awaruite (Ni$_{3}$Fe), ε_[001] = +0.5%, uniaxial by MACE-MPA-0 (machine-learned potential) => mean atomic volume 11.2 Å^3/atom; vs measured: unstrained Ni3Fe (Pm-3m): volume 11.14 Å³/atom (diffraction)
Li$_{2}$AgHF$_{2}$ (space group P-3m1), (0001) biaxial strain, ε = -2.25% by GGA-PBEsol => mean atomic volume 9.6 Å^3/atom
InGaPAs (space group Pm) by MACE-MPA-0 (machine-learned potential) => mean atomic volume 25.2 Å^3/atom
SnSi$_{2}$O$_{6}$ (space group C2) by GGA-PBEsol => mean atomic volume 14.2 Å^3/atom
Ca$_{2}$HfSnO$_{6}$ (space group P4/mmm) by GGA-PBEsol => mean atomic volume 13.2 Å^3/atom
Ag$_{5}$CuSn$_{2}$ (space group Pmm2) by PW91 => mean atomic volume 18.9 Å^3/atom
Ge$_{2}$Sb$_{4}$Se$_{3}$Te$_{5}$ (space group R3m), (0001) biaxial strain, ε = +0.75% by rev-vdW-DF2 => mean atomic volume 29.3 Å^3/atom
θ-Al$_{2}$Cu (space group I4/mcm) by EAM (force field) => mean atomic volume 14.7 Å^3/atom; vs measured: volume 14.96 Å³/atom (diffraction)